Compound  Space group  Case  Functional  Average volume per atom [A^3/atom]  measured
rock salt tantalum carbide  -  at p = 5 GPa  DFT (r2SCAN)  10.9  TaC (Fm-3m) at ambient pressure: volume = 11.04 Å³/atom (diffraction)
rock salt lanthanum monotelluride  -  at p = 4.5 GPa  DFT (r2SCAN)  32.1  LaTe (Fm-3m) at ambient pressure: volume = 33.22 Å³/atom (diffraction)
rock salt cadmium telluride  -  -  DFT-PBE  28.6  CdTe (F-43m): volume = 34.01 Å³/atom (diffraction)
AgCd  Pm-3m  -  DFT-PBEsol  18.1  volume = 18.46 Å³/atom (diffraction)
B2 LaZn  -  -  DFT-PBEsol  25.1  volume = 26.37 Å³/atom (diffraction)
ordered LiI₀.₅Cl₀.₅  P4/mmm, tetragonal  -  DFT-PBE  22.7  -
WVC  I4̄m2, tetragonal  -  PET-OMAD-S (machine-learned potential)  11.6  -
zinc blende gallium arsenide  F4̄3m, cubic  ε_biax = -1.5% in the (111) plane  MS2  22.0  unstrained GaAs (F-43m): volume = 22.59 Å³/atom (diffraction)
aluminum antimonide  F4̄3m, cubic  +1.5% [110] uniaxial strain  revPBE+D3  29.9  unstrained AlSb (F-43m): volume = 28.86 Å³/atom (diffraction)
TaTi₂C₃  P3̄m1, trigonal  -  DFT (r2SCAN)  10.5  -
galena (lead sulfide)  Fm3̄m, cubic  -  DFT (r2SCAN)  26.6  volume = 25.91 Å³/atom (150 K, diffraction)
BeTe  F-43m  at 0.5 GPa  PET-OMAD-S+D3(BJ) (machine-learned potential)  21.1  -
zinc-blende InP  F-43m  -  PET-OMAD-S (machine-learned potential)  25.4  volume = 25.27 Å³/atom (diffraction)
TaAl  P4/mmm  -  vdW-DF  17.3  -
Mo₂NP  P6̄m2, hexagonal  -  DFT-PBEsol  11.9  -
spinel zinc indate  Fd3̄m, cubic  -  DFT-PBEsol  12.7  -
ordered W₀.₂₅Mo₀.₇₅  P4/mmm, tetragonal  -  PET-MAD-S 1.6 (machine-learned potential)  15.9  -
ordered MoAs₀.₅Sb₀.₅  P6̄m2, hexagonal  -  DFT-PBEsol  17.4  -
ordered Zr₀.₅Hf₀.₅C  P6̄m2, hexagonal  -  DFT-PBEsol  12.4  -
NbVN₂  P6̄m2, hexagonal  -  DFT-PBEsol  9.6  -
NaCl-type sodium bromide  -  -1% [001] uniaxial strain  WC  26.2  unstrained NaBr (Fm-3m): volume = 26.64 Å³/atom (diffraction)
AlBP₂  P4̄m2, tetragonal  -  DFT (r2SCAN)  15.9  -
Ta2VB6  R-3m  -  PET-OMAD-S (machine-learned potential)  8.6  -
silicon-I  -  at p = 6 GPa  PET-MAD-S 1.6 (machine-learned potential)  19.0  Si (Fd-3m) at ambient pressure: volume = 20.02 Å³/atom (diffraction)
MoP  P-6m2  -1.5% uniaxial strain along [1-100]  DFT-PBEsol  14.0  unstrained MoP (P-6m2): volume = 14.35 Å³/atom (diffraction)
antifluorite potassium sulfide  -  at p = 2 GPa  DFT-PBE  31.5  K2S (Fm-3m) at ambient pressure: volume = 33.65 Å³/atom (diffraction)
cubic boron arsenide  -  ε_biax = +2.4% in the (001) plane  PBE+D3  14.2  unstrained BAs (F-43m): volume = 13.63 Å³/atom (diffraction)
ZrSb  Fm3̄m, cubic  -  DFT-PBEsol  24.1  -
rock salt rubidium iodide  -  -  DFT (LDA)  44.8  volume = 49.47 Å³/atom (diffraction)
δ-TiH2  Fm-3m  -  DFT-PBE  7.2  volume = 7.42 Å³/atom (diffraction)
zinc blende aluminum arsenide  -  -  GFN1-xTB (tight binding)  21.7  volume = 22.67 Å³/atom (diffraction)
RhCuAl₂  P4/mmm, tetragonal  -  DFT-PBEsol  13.0  -